Task: estimate the HSE06 result for Rb3TeF [No. 221] (+1% isotropic strain within the (001) plane).
Answer: frequency of the lowest Γ-point optical mode (negative values denote imaginary frequencies) 44.69 cm⁻¹

Q: What does MACE-MPA-0 (machine-learned potential) give for PdCu4 [No. 87] (uniaxial strain ε = +0.75% along [001])?
A: The frequency of the lowest Γ-point optical mode (negative values denote imaginary frequencies) is 130.0 cm⁻¹.

Task: estimate the r2SCAN result for ordered Mg0.75Cd0.25O [No. 123].
Answer: frequency of the lowest Γ-point optical mode (negative values denote imaginary frequencies) 117.7 cm⁻¹

Q: What does HSE06 give for Sm2ZnAl [No. 123] (at the lattice parameters of Sm2ZnIn) (remark: doubtful: a control may not isolate what it is meant to, or may not be quite as described)?
A: The frequency of the lowest Γ-point optical mode (negative values denote imaginary frequencies) is 63.94 cm⁻¹.

Q: What does PET-MAD-S 1.6 (machine-learned potential) give for PbTiF6 [Fm-3m] (on the lattice of CaTiF6)?
A: The frequency of the lowest Γ-point optical mode (negative values denote imaginary frequencies) is -135.7 cm⁻¹.

Q: What does r2SCAN+D3(BJ) give for Mg2Al2S3Te2 [P-3m1] (at 4.5 GPa)?
A: The frequency of the lowest Γ-point optical mode (negative values denote imaginary frequencies) is 40.63 cm⁻¹.

Task: estimate the PET-OMat-S (machine-learned potential) result for ordered Hg0.75Zn0.25Se0.5Te0.5 [No. 25].
Answer: frequency of the lowest Γ-point optical mode (negative values denote imaginary frequencies) 20.25 cm⁻¹, lattice thermal conductivity at room temperature, averaged over x, y and z 0.660 W m-1 K-1 and lattice thermal conductivity (κxx + κyy + κzz)/3 at room temperature with one isotope per element 0.661 W m-1 K-1

Q: What does MACE-MPA-0+D3(BJ) (machine-learned potential) give for chalcopyrite CdGeAs2 [I-42d] (+3% uniaxial strain along [110])?
A: The frequency of the lowest Γ-point optical mode (negative values denote imaginary frequencies) is 32.66 cm⁻¹.

Task: estimate the r2SCAN result for ordered ZnS0.4Se0.2Te0.4 [No. 160].
Answer: frequency of the lowest Γ-point optical mode (negative values denote imaginary frequencies) 34.88 cm⁻¹

Task: estimate the SevenNet-0 (machine-learned potential) result for ThNF (thorium nitride fluoride) [No. 166] (+2.25% isotropic strain within the (0001) plane).
Answer: frequency of the lowest Γ-point optical mode (negative values denote imaginary frequencies) 78.58 cm⁻¹

Q: What does CHGNet 0.3.0 (machine-learned potential) give for ordered FeAl1.5Ga0.5 [No. 5] (+0.5% isotropic strain within the (001) plane)?
A: The frequency of the lowest Γ-point optical mode (negative values denote imaginary frequencies) is 58.48 cm⁻¹.

Q: What does PBEsol give for ordered Fr3TeSe0.5S0.5 [No. 143]?
A: The frequency of the lowest Γ-point optical mode (negative values denote imaginary frequencies) is 33.00 cm⁻¹.

Task: estimate the r2SCAN result for Ca2IrH5 [No. 107].
Answer: frequency of the lowest Γ-point optical mode (negative values denote imaginary frequencies) 152.8 cm⁻¹

Q: What does PBEsol give for PNO [No. 81]?
A: The frequency of the lowest Γ-point optical mode (negative values denote imaginary frequencies) is 79.80 cm⁻¹, the lattice thermal conductivity at room temperature, averaged over x, y and z is 32.15 W m-1 K-1, the lattice thermal conductivity perpendicular to the c axis at room temperature is 35.75 W m-1 K-1, the lattice contribution to the c-axis thermal conductivity at room temperature is 24.96 W m-1 K-1 and the lattice thermal conductivity (κxx + κyy + κzz)/3 at room temperature with one isotope per element is 32.18 W m-1 K-1.

Task: estimate the PET-OMAD-S (machine-learned potential) result for Li2LuAlO4 [No. 121] (remark: doubtful: it relaxed to a cell whose proportions differ from the given one's by over 8%).
Answer: frequency of the lowest Γ-point optical mode (negative values denote imaginary frequencies) 160.6 cm⁻¹

Q: What does PBEsol give for NaMnSe2 [I-4m2]?
A: The frequency of the lowest Γ-point optical mode (negative values denote imaginary frequencies) is 65.72 cm⁻¹.

Task: estimate the rVV10 result for ZrMoS4 [No. 6] (+1.5% isotropic strain within the (001) plane).
Answer: frequency of the lowest Γ-point optical mode (negative values denote imaginary frequencies) 103.1 cm⁻¹

Q: What does HSE06 give for KCaScF6 [No. 174]?
A: The frequency of the lowest Γ-point optical mode (negative values denote imaginary frequencies) is 70.03 cm⁻¹.

In experiments on unstrained Bi2O2Se (I4/mmm), the thermal conductivity is 1 W/(m K) (polycrystal, 295 K, measured total). In experiments on unstrained Bi2O2Se (I4/mmm), the thermal conductivity is 0.92 W/(m K) (single crystal, along c, 300 K, frequency-domain thermoreflectance).
Q: What does PBEsol give for Bi2O2Se (bismuth oxyselenide) [No. 139] (uniaxial strain ε = +0.5% along [001])?
A: The frequency of the lowest Γ-point optical mode (negative values denote imaginary frequencies) is 53.91 cm⁻¹, the lattice thermal conductivity at room temperature, averaged over x, y and z is 2.696 W m-1 K-1, the lattice contribution to the c-axis thermal conductivity at room temperature is 1.422 W m-1 K-1 and the lattice thermal conductivity (κxx + κyy + κzz)/3 at room temperature with one isotope per element is 2.714 W m-1 K-1.

Q: What does r2SCAN give for BaSc2Y [No. 123]?
A: The frequency of the lowest Γ-point optical mode (negative values denote imaginary frequencies) is 57.16 cm⁻¹.

Q: What does PET-MAD-S 1.6+D3(BJ) (machine-learned potential) give for Ga3AlBP5 [No. 160] (under uniaxial strain of -2.25% in the [11-20] direction, other dimensions fixed)?
A: The frequency of the lowest Γ-point optical mode (negative values denote imaginary frequencies) is 64.58 cm⁻¹.

Task: estimate the PBEsol result for Ni4AuSn3 [No. 123].
Answer: frequency of the lowest Γ-point optical mode (negative values denote imaginary frequencies) -28.10 cm⁻¹

Task: estimate the optB88-vdW result for cubic calcium metagermanate perovskite (remark: doubtful: the result may have an error that comes from the set-up or the analysis).
Answer: frequency of the lowest Γ-point optical mode (negative values denote imaginary frequencies) -126.6 cm⁻¹

Task: estimate the HSE06 result for WPt2Cu [No. 123] (+0.75% isotropic strain within the (100) plane).
Answer: frequency of the lowest Γ-point optical mode (negative values denote imaginary frequencies) 100.8 cm⁻¹

Q: What does PET-OMat-S (machine-learned potential) give for Y2Pt2In [No. 71]?
A: The frequency of the lowest Γ-point optical mode (negative values denote imaginary frequencies) is 43.78 cm⁻¹.

Task: estimate the r2SCAN+rVV10 result for MoSeTe [P3m1].
Answer: frequency of the lowest Γ-point optical mode (negative values denote imaginary frequencies) 121.4 cm⁻¹

Q: What does r2SCAN+D3(BJ) give for AlBiSe [No. 11] (under uniaxial strain of +2.4% in the [010] direction, other dimensions fixed)?
A: The frequency of the lowest Γ-point optical mode (negative values denote imaginary frequencies) is 50.30 cm⁻¹.

Task: estimate the LDA result for Mn2FeNi [No. 25] (at 2 GPa).
Answer: frequency of the lowest Γ-point optical mode (negative values denote imaginary frequencies) 153.0 cm⁻¹

Q: What does LDA give for RbYSeTe [R3m]?
A: The frequency of the lowest Γ-point optical mode (negative values denote imaginary frequencies) is 79.02 cm⁻¹.

Q: What does MACE-MPA-0 (machine-learned potential) give for beta-MoB [Cmcm] (+0.8% biaxial strain in the (001) plane)?
A: The frequency of the lowest Γ-point optical mode (negative values denote imaginary frequencies) is 162.1 cm⁻¹.

Q: What does PET-OMat-S (machine-learned potential) give for manganese aluminum boride MAB phase?
A: The frequency of the lowest Γ-point optical mode (negative values denote imaginary frequencies) is 215.8 cm⁻¹.

Task: estimate the r2SCAN result for B2 NiMn (uniaxial strain ε = +4.5% along [111]).
Answer: frequency of the lowest Γ-point optical mode (negative values denote imaginary frequencies) 220.5 cm⁻¹